[DFT-LDA] SbInSeTe₂, neutral missing Te atom (next to 3 Sb) in a sheet, 35-atom cell (remark: doubtful): EA = 4.63 eV
[GGA-PBE] InGaAs₂ [P3m1], (112̄0) slab, 6.3 Å film: EA = 4.33 eV
[DFT-LDA] ZnGeN₂ [P2₁/c], (010) slab, 9.6 Å film: EA = 4.56 eV
[revPBE] KCl, (110) film, about 11 Å thick, with Na for the outermost K: EA = 1.67 eV
[r²SCAN] Hf₂ZrS₄Se₂ [C2/m], freestanding sheet, 1 layer: EA = 5.07 eV
[DFT-LDA] beta-Si3N4 [P63/m], (0001) surface, 7.3 Å film: EA = 4.19 eV [lab value: Si3N4 (amorphous): electron affinity 2.1 eV]
[GGA-PBEsol] wurtzite ZnS [P63mc], (10-10) surface, 13.1 Å film: EA = 3.75 eV [lab value: ZnS (cubic, F-43m): electron affinity 3.9 eV (298 K)]
[GGA-PBE] LaAuO₂ [R3̄m], (112̄0) slab, 3.9 Å film: EA = 2.02 eV
[GGA-PBEsol] rhombohedral BiAlO3 [R3c], (11-20) surface, 8.0 Å film: EA = 3.56 eV
[SCAN] BiSbSe₂Te [R3m], freestanding sheet, 1 layer: EA = 4.72 eV
[GGA-PBEsol] B4 ZnO, (101̄0) slab, 8.5 Å film: EA = 4.53 eV [lab value: electron affinity 4.6 eV ((10-10) face)]
[GGA-PBEsol] SiCO₄ [C222₁], (110) slab, 4.4 Å film: EA = 2.28 eV
[GGA-PBEsol] In2TeS, sheet (remark: doubtful): EA = 4.04 eV
[GGA-PBE] ilmenite ZnSnO₃, (0001) slab, 9.5 Å film: EA = 4.95 eV
[DFT-LDA] YSc2N3 [Immm], (010) surface, 9.3 Å film: EA = 3.32 eV
[GGA-PBE] Ga₂AlBi₃ [I4̄m2], (100) slab, 9.0 Å film: EA = 3.92 eV